{"compound": "Rh(111) with Sb on 1/4 of the lattice sites of the first layer", "method": "r2SCAN+rVV10", "remark": "the slab's magnetism may be an artefact; the added element's arrangement is assumed", "work function [eV]": 4.84}
{"compound": "Ir", "space_group": "Fm-3m", "system": "(7 -1 1) face, stepped surface with (100) terraces, unreconstructed", "method": "LDA on rescaled PBEsol geometries", "remark": "not checked against measurements", "work function [eV]": 5.79}
{"compound": "Ni2Si", "space_group": "Pnma", "system": "(101) surface, outer planes as cut: Ni/Ni/Si/Ni at depths of 0.0/0.1/0.3/0.6 Å, axes: 5.0 × 3.7 × 7.0 Å", "method": "rev-vdW-DF2", "remark": "not checked against measurements", "work function [eV]": 4.89, "experimental value": "Ni2Si (Pnma): work function 4.94 eV"}
{"compound": "Al₃Ti", "space_group": "I4/mmm", "system": "(1 0 1) face, outer planes as cut: Al/Al/Al/Ti at depths of 0.0/0.9/1.8/2.6 Å, axes: 3.8 × 3.8 × 8.6 Å", "method": "rev-vdW-DF2", "remark": "not checked against measurements", "work function [eV]": 4.69}
{"compound": "RuAl", "space_group": "Pm-3m", "system": "(110) surface", "method": "RPBE//rev-vdW-DF2", "remark": "not checked against measurements", "work function [eV]": 4.58}
{"compound": "Ni₂Al₃", "space_group": "P-3m1", "system": "(11-21) face, outer planes as cut: Ni/Al/Al/Ni at depths of 0.0/0.4/0.9/1.3 Å, axes: 4.0 × 4.0 × 4.9 Å", "method": "r2SCAN+rVV10//rev-vdW-DF2", "remark": "not checked against measurements", "work function [eV]": 4.27}
{"compound": "Cu(111) with Al on 1/4 of the lattice sites of the first layer", "method": "r2SCAN+rVV10", "remark": "the added element's arrangement is assumed", "work function [eV]": 4.86}
{"compound": "bare θ-TaN(0001), ending in Ta", "method": "rev-vdW-DF2", "work function [eV]": 5.22}
{"compound": "ZrSi₂", "space_group": "Cmcm", "system": "(1 3 0) face, outer planes as cut: Si/Zr/Si/Si at depths of 0.0/0.1/0.3/1.7 Å, axes: 3.7 × 14.8 × 3.7 Å", "method": "RPBE//rev-vdW-DF2", "remark": "not checked against measurements", "work function [eV]": 3.49, "experimental value": "ZrSi2 (Cmcm): work function 3.8 eV (298 K)"}
{"compound": "HfSi", "space_group": "Pnma", "system": "(100) surface, outer planes as cut: Hf/Si/Si/Hf at depths of 0.0/0.9/1.5/2.4 Å, axes: 6.9 × 3.8 × 5.2 Å", "method": "optB88-vdW//rev-vdW-DF2", "remark": "not checked against measurements", "work function [eV]": 3.29}
{"compound": "pseudomorphic Al bilayer on the Ru(0001) surface", "method": "DFT-PBEsol", "remark": "the added element's arrangement is assumed", "work function [eV]": 3.97}
{"compound": "WAl₅", "space_group": "P6₃22", "system": "(10-12) face, outer planes as cut: AlW/Al2/AlW/Al2 at depths of 0.0/0.5/1.0/1.5 Å", "method": "rev-vdW-DF2", "remark": "not checked against measurements", "work function [eV]": 4.43}
{"compound": "Mo₅Si₃", "space_group": "I4/mcm", "system": "(1 0 1) face, outer planes as cut: Si/Mo/MoSi/Mo at depths of 0.0/0.3/0.4/0.5 Å, axes: 9.7 × 9.7 × 4.9 Å", "method": "optB88-vdW//rev-vdW-DF2", "remark": "not checked against measurements", "work function [eV]": 4.65}
{"compound": "NiAl", "space_group": "Pm-3m", "system": "(4 3 -1) face, stepped surface with (110) terraces, unreconstructed", "method": "r2SCAN+rVV10 on rescaled PBEsol geometries", "remark": "not checked against measurements", "work function [eV]": 4.74}
{"compound": "IrSi", "space_group": "Pnma", "system": "(1 1 1) face, outer planes as cut: Si/Ir/Ir/Si at depths of 0.0/0.8/1.1/1.9 Å, axes: 5.6 × 3.3 × 6.3 Å", "method": "optB88-vdW//rev-vdW-DF2", "remark": "not checked against measurements; the surface reconstructs far from this termination", "work function [eV]": 5.10, "experimental value": "IrSi (Pnma): work function 5.08 eV (photoemission in UHV)"}
{"compound": "NiSi₂", "space_group": "Fm-3m", "system": "(1 0 0) face, outer planes as cut: Ni/Si2/Ni/Si2 at depths of 0.0/1.4/2.7/4.1 Å", "method": "optB88-vdW//rev-vdW-DF2", "remark": "not checked against measurements", "work function [eV]": 4.51, "experimental value": "NiSi2 (Fm-3m): work function 5.03 eV"}